monoclinic BiFe2SbO6 (Cm, No. 8), biaxially strained by +2% in the (100) plane, cell otherwise fixed by SevenNet-0 (machine-learned potential) -> energy relative to the unstrained cell 4.697 meV/atom, mean in-plane stress, positive in tension 2.569 GPa
GaAlSb2 (P-4m2) by revPBE+D3(BJ) -> calculated band gap 0.56 eV
ZnSc2S4, 2D sheet by MS2 (remark: doubtful) -> work function 7.01 eV
TiSiC2 (P63mc), +3% biaxial strain in the (0001) plane by DFT (PBE) (remark: doubtful) -> hole mass (harmonic mean over directions) 0.850 m_e
monoclinic RuCoSn2 (P21, No. 4), -1% biaxial strain parallel to (010) by DFT (PBE) -> largest spin moment on one atom 0.937 μB, energy relative to the unstrained cell 2.521 meV/atom, mean in-plane stress, positive in tension -2.329 GPa
trigonal Al2NP (P3m1, No. 156), -0.75% biaxial strain parallel to (10-10) by optB86b-vdW -> energy relative to the unstrained cell 1.329 meV/atom, mean in-plane stress, positive in tension -1.847 GPa
monoclinic KLaPdO3 (C2/m, No. 12), -0.8% biaxial strain parallel to (010) by DFT (PBE) -> calculated band gap 0.31 eV
tetragonal Fe2CoPt5Ni2 (P4mm, No. 99), -1% biaxial strain parallel to (100) by DFT (PBE) -> net moment 1.07 μB/atom
trigonal GeSi2 (P-3m1, No. 164) by TPSS -> volume 21.3 Å³/atom
orthorhombic Pb2ZrTiO6 (Pmm2, No. 25) by vdW-DF-cx (remark: doubtful) -> hole mass (harmonic mean over directions) 0.508 m_e
hexagonal GaP by WC -> calculated band gap 1.27 eV; vs experiment: GaP (P63mc): band gap 2.19 eV (nanostructure, film, 10 K, photoluminescence excitation)
TiGeS2Se2, sheet, on the lattice of SnGeS2Se2 by DFT (PBE) (remark: doubtful) -> density of states within about 0.2 eV of the Fermi level 0.307 states/eV per atom